DFT results

At the AM05 level, rhombohedral PbCdSeTe (space group #160) shows a volume of 28.3 Å³ per atom.

At the PBEsol level, BaSrZr2O6 (space group P4/mmm) (+1.2% biaxial strain in the (001) plane) shows an energy relative to the unstrained cell of 4.360 meV/atom and a mean in-plane stress, positive in tension of 4.225 GPa.

According to PET-OMat-S (machine-learned potential), half-Heusler niobium iron antimonide has a volume of 17.7 Å³ per atom.

At the LDA level, orthorhombic Rb$_{2}$SnBr$_{3}$I$_{3}$ (space group #42) shows a volume of 35.1 Å³ per atom.

According to PBEsol, trigonal AuGaOS (space group #156) (with the lattice vectors of AgGaOS) has a mean distance to the nearest neighbour of 2.154 Å and a mean distance from the Au site to its 4 nearest neighbours of 2.447 Å.

According to PBE, trigonal Al$_{2}$PAs (space group #156) has a calculated smallest direct gap of 2.006 eV.

At the PBE level, Ca4ScNbSe8 (space group C2/m) shows a density of 4.029 g/cm³, a mean distance to the nearest neighbour of 2.690 Å, a lattice constant a of 15.82 Å, a lattice constant b of 5.069 Å, a lattice constant c of 10.06 Å and a β of the conventional cell of 108.1 °.

Measurements on Al2SiO5 (P-1) find a formation enthalpy of -617.4 kcal/mol (disthene (kyanite), 298 K). At the SCAN level, kyanite (Al$_{2}$SiO$_{5}$) (space group #2) (remark: doubtful: it includes the strain energy of another functional's geometry) shows a formation energy of -3.31 eV per atom.

In experiments on unstrained LiMnVF6 (P42nm), a = 4.735, c = 9.41 Å (293 K, diffraction). In experiments on unstrained LiMnVF6 (trigonal, LiMnGaF6 type, P321), the density is 3.705 g/cm³ (X-ray density). At the r2SCAN level, tetragonal LiMnVF$_{6}$ (space group #102) ((110) biaxial strain, ε = -2.25%) shows a lattice constant a of 4.672 Å, a lattice constant c of 9.155 Å, a density of 3.771 g/cm³, a mean distance to the nearest neighbour of 1.951 Å, a shortest distance from Li to its first shell of neighbours of 1.933 Å and a longest distance from Li to its first shell of neighbours of 2.075 Å.

As measured, ScN (Fm-3m) has a smallest direct gap of 2.1 eV (rock-salt). At the HSE06 level, B1 scandium(III) nitride (remark: doubtful: the step to a band edge, which was taken from another method's bands, may not hold here) shows a calculated smallest direct gap of 2.021 eV.

According to PBEsol, In2TlGaTe4 (space group I222) (-2.4% biaxial strain in the (100) plane) has a lattice constant a of 7.013 Å, a lattice constant b of 8.091 Å, a lattice constant c of 8.122 Å, a density of 7.309 g/cm³, a mean distance to the nearest neighbour of 2.868 Å and a shortest distance from In to its first shell of neighbours of 2.812 Å.

At the PBEsol+U level, CrF3 (space group R-3c) (no spin) (remark: doubtful: it includes the strain energy of another functional's geometry) shows an energy relative to the ferromagnetic start of 3256 meV per Cr atom.

At the MACE-MPA-0 (machine-learned potential) level, tetragonal NbNiAl$_{2}$ (space group #119) ((001)-plane biaxial strain: +3%, cell clamped out of plane) (remark: without LO-TO splitting) shows a highest zone-center phonon frequency of 300 cm⁻¹.

When TiSe2 (P-3m1) at ambient pressure is measured, the volume is 21.80 Å³/atom (diffraction). According to LDA, 1T-titanium(IV) selenide (space group #164) (under 1 GPa) has a volume of 19.4 Å³ per atom.

At the PBE level, rhombohedral Sc$_{2}$InGaO$_{6}$ (space group #146) shows a volume of 11.7 Å³ per atom.

At the PBE level, orthorhombic GeSiO$_{4}$ (space group #65) ((100) biaxial strain, ε = -0.5%) shows an energy relative to the unstrained cell of 1.033 meV/atom and a mean in-plane stress, positive in tension of -3.265 GPa.

At the PBE level, cubic MgCdAl$_{4}$O$_{8}$ (space group #216) ((001)-plane biaxial strain: +3%, cell clamped out of plane) shows an energy relative to the unstrained cell of 20.09 meV/atom and a mean in-plane stress, positive in tension of 10.10 GPa.

At the rigid-ion Morse (force field) level, orthorhombic MgZnO$_{2}$ (space group #31) (-2% [010] uniaxial strain) shows an energy relative to the unstrained cell of 1.305 meV/atom and a uniaxial stress, positive in tension of -1.747 GPa.

At the PBE level, tetragonal Cr$_{3}$Pd$_{3}$C (space group #122) shows a volume of 13.1 Å³ per atom.

According to PET-OMat-S (machine-learned potential), tetragonal TiSiC$_{2}$ (space group #115) has a shear modulus (Hill average) of 49.77 GPa, a Young's modulus (Hill average) of 136.2 GPa, an elastic constant C11 of 327.6 GPa, an elastic constant C12 of 49.97 GPa, an elastic constant C13 of 128.6 GPa and an elastic constant C33 of 286.3 GPa.

Experimentally, NbIr3 (Pm-3m) at ambient pressure has a volume of 14.72 Å³/atom (diffraction). According to PBEsol, cubic NbIr$_{3}$ (space group #221) (under 7.5 GPa) has a volume of 14.3 Å³ per atom.

According to SevenNet-0 (machine-learned potential), tetragonal PbSrHfSnO$_{6}$ (space group #123) has a lowest optical phonon at the zone centre (negative if imaginary) of -91.45 cm⁻¹.

At the LDA level, BaFBr (space group P4/nmm) (on the lattice of BaFCl) shows a mean electron effective mass of 0.45 electron masses.

At the HSE06@PBE level, a sheet of In$_{3}$Al$_{2}$GaO$_{6}$ shows a calculated band gap of 1.48 eV.

According to r2SCAN, tetragonal Cs$_{3}$BrI$_{2}$ (space group #139) has a hole mass (harmonic mean over directions) of 1.355 m_e.

According to AM05, BaSrRu2O6 (space group Amm2) (remark: doubtful: it includes the strain energy of another functional's geometry) has a formation energy of -1.79 eV per atom.

At the EAM (force field) level, hexagonal CuCo$_{2}$Ni (space group #187) shows an elastic constant C44 of 53.91 GPa, a Poisson's ratio (Hill average) of 0.316, a longitudinal speed of sound in a polycrystal of 5.267 km/s, a transverse speed of sound in a polycrystal of 2.730 km/s and an elastic Debye temperature of 405.8 K.

Experimentally, TiO2 (anatase, I41/amd) has a smallest direct gap of 3.5 eV. According to PBEsol, pyrite-type titanium(IV) oxide (space group #205) has a calculated smallest direct gap of 1.778 eV.

At the PET-OMat-S (machine-learned potential) level, rhombohedral CuCo$_{3}$ (space group #166) shows a shear modulus (Hill average) of 80.88 GPa, a Young's modulus (Hill average) of 210.4 GPa, an elastic constant C11 of 321.2 GPa, an elastic constant C12 of 125.8 GPa, an elastic constant C13 of 91.13 GPa and an elastic constant C33 of 326.4 GPa.

At the PBEsol level, monoclinic Ca$_{2}$Br$_{3}$Cl (space group #6) (remark: doubtful) shows a hole mass (harmonic mean over directions) of 1.390 m_e.

According to LDA, La2V2O9 (space group C2/m) (on the lattice of La2Ta2O9) has a density of states within about 0.4 eV of the Fermi level of 0.175 states/eV per atom.

According to PBEsol, MoCo2 (space group P63/mmc) has a volume of 11.6 Å³ per atom.